First-principles data

DFT (LDA) gives CuPbRhTi (F-43m, #216) (remark: without LO-TO splitting) an ω_max(Γ) of 187 1/cm.

DFT-PBEsol predicts that wurtzite CSi (-1.5% biaxial strain in the (11-20) plane) (remark: without LO-TO splitting) has an ω_max(Γ) of 857 1/cm. Experiment gives unstrained CSi (3-layer polytype, F-43m) a highest zone-centre phonon of 795 cm⁻¹ (Raman).